Crystal, Symmetry, System, Method, Remark, Result, measured
TiNi2Si6, Immm, -1% biaxial strain in the (010) plane, DFT (r2SCAN), -, lattice parameter along the a axis 3.611 Å; b-axis lattice constant 6.564 Å; c 10.54 Å; mass density 4.437 g/cc; mean distance to the closest neighbouring atom 2.375 Å; shortest bond length from Si to its first coordination sphere 2.323 Å, -
CdHg4STe4, Imm2, -, PET-OMAD-S (machine-learned potential), -, formation energy -0.20 eV per atom, -
Ti2W3Ni, C2, -, hybrid DFT (HSE06), -, formation energy 0.23 eV per atom, -
Na2TlPO4, I-42m, -, BLYP, doubtful, harmonic mean of the directional hole effective masses 0.937 m₀, -
Li2CdSiS2Se2, Cc, -1.5% biaxial strain in the (001) plane, GLLB-SC, -, calculated minimum direct energy gap 3.592 eV, -
RhPt2Cu4Ni, I4/mmm, -1% biaxial strain in the (001) plane, r2SCAN+SOC, -, cell volume per atom 12.7 Å³/atom, -
tetragonal BaTiO3, P4mm, "+2.4% uniaxial strain along [110], other dimensions held", DFT (LDA), -, total energy per atom referenced to zero strain 7.442 meV atom⁻¹; tension-positive uniaxial stress 8.036 GPa, -
UAsTe, P4/nmm, +1.5% biaxial strain in the (001) plane, hybrid DFT (HSE06), -, total magnetic moment per atom 0.73 μ_B/atom, unstrained UAsTe (I4/mmm): saturation moment per atom = 0.43 μB (magnetization)
Nb3CrC3, R3m, +0.75% biaxial strain in the (0001) plane, DFT (r2SCAN), -, lattice parameter along the a axis 3.121 Å; c 29.07 Å; mass density 7.451 g/cc; mean distance to the closest neighbouring atom 2.145 Å; shortest bond length from Nb to its first coordination sphere 2.176 Å; maximum first-shell bond length around niobium 2.267 Å, -
Nb11Ta, Cmmm, -, r2SCAN+D3(BJ)-ATM, -, electronic density of states near the Fermi level (within about 0.4 eV) 1.358 states/eV per atom, -
La2Ni4AuSi3, P-4m2, -, hybrid DFT (HSE06), doubtful: it includes the strain energy of another functional's geometry, formation energy -0.66 eV per atom, -
Na4GaCl5, C2/m, -1% biaxial strain in the (001) plane, hybrid DFT (HSE06), -, cell volume per atom 23.5 Å³/atom, -
Hf5Ir4Co, P4/mmm, -, BLYP, not the ground state, electronic density of states near the Fermi level (within about 0.2 eV) 0.721 states/eV per atom; electron spin polarization in an energy window around E_F -2.77 %; highest spin magnetic moment among all atomic sites 1.235 Bohr magnetons, -
Al3NAs2, Imm2, -, DFT (r2SCAN), -, mass density 3.814 g/cc; mean distance to the closest neighbouring atom 2.097 Å; lattice parameter along the a axis 3.692 Å; b-axis lattice constant 11.22 Å; c 5.146 Å; mean first-shell distance at the Al site 1.988 Å, -
PbMg4S3Se2, Imm2, -, hybrid DFT (HSE06), -, calculated electronic band gap 2.21 eV, -
AgCo7, P-6m2, -, r2SCAN+rVV10, -, electronic density of states near the Fermi level (within about 0.2 eV) 0.800 states/eV per atom; electron spin polarization in an energy window around E_F -68.88 %; highest spin magnetic moment among all atomic sites 1.937 Bohr magnetons, -
CaCoGa6, P4/mmm, -, MACE-MPA-0 (machine-learned potential), -, frequency of the lowest Γ-point optical mode (negative values denote imaginary frequencies) 57.48 1/cm, -
CoRh, Pnma, -, DFT-PBEsol, -, formation energy 0.06 eV per atom, -
Ge7Si2C3, P3m1, -, hybrid DFT (HSE06), doubtful: it includes the strain energy of another functional's geometry, formation energy 0.53 eV per atom, -
Ti3Cu5, P4/mmm, -, EAM (force field), doubtful: it relaxed to a cell whose proportions differ from the given one's by over 8%, bulk modulus B_0 113 GPa, -
SiF4, C2/c, -1% biaxial strain in the (001) plane, vdW-DF-C09, -, calculated minimum direct energy gap 7.518 eV, -
Re2GaC, P63/mmc, at 5 GPa, TASK, -, electronic density of states near the Fermi level (within about 0.2 eV) 0.702 states/eV per atom, -
MgGeS2, P4/mmm, -, LAK, doubtful: so small a gap may close between the k-points, calculated electronic band gap 0.05 eV, -
TiMo3V2N6, P3m1, -, r2SCAN+rVV10, -, electronic density of states near the Fermi level (within about 0.4 eV) 0.460 states/eV per atom, -